- GdCN2F [Cmcm]: DFT (PBEsol) magnetic moment per atom 1.4 μB per atom
- Fe7Co2 [P-3m1], (0001) in-plane biaxial strain of +1.5%: DFT (PBEsol) magnetic moment per atom 2.3 μB per atom
- TiVFeCo [F-43m], +1.6% biaxial strain in the (001) plane: DFT (PBEsol) magnetic moment per atom 0.4 μB per atom
- Heusler MnCo2Si, (111) in-plane biaxial strain of +2%: HSE06 hybrid DFT magnetic moment per atom 1.3 μB per atom [observed: unstrained MnCo2Si (L2_1 full Heusler, Fm-3m): saturation moment per atom 1.275 μB]
- Mn2GeBr6 [C2/m]: PBEsol+SOC magnetic moment per atom 1.1 μB per atom
- TiWAl10 [P312]: DFT (PBEsol) magnetic moment per atom 0.0 μB per atom
- CoCuAuNi2 [P4mm], (001) in-plane biaxial strain of +1.6%: HISS magnetic moment per atom 0.8 μB per atom
- C14H24N2NiO15P4 [C2/c], at 1 GPa: LDA+U magnetic moment per atom 0.0 μB per atom
- Cs2IrF6 [P-3m1]: r2SCAN meta-GGA magnetic moment per atom 0.1 μB per atom
- Ni3Pb [Pm-3m], on the lattice of Pd3Pb: HSE06 hybrid DFT magnetic moment per atom 0.5 μB per atom
- W5Co [Cmmm], -0.75% uniaxial strain along [100]: BEEF-vdW magnetic moment per atom 0.3 μB per atom
- CrMnPt4Al2 [P4mm]: HSE06 hybrid DFT magnetic moment per atom 0.0 μB per atom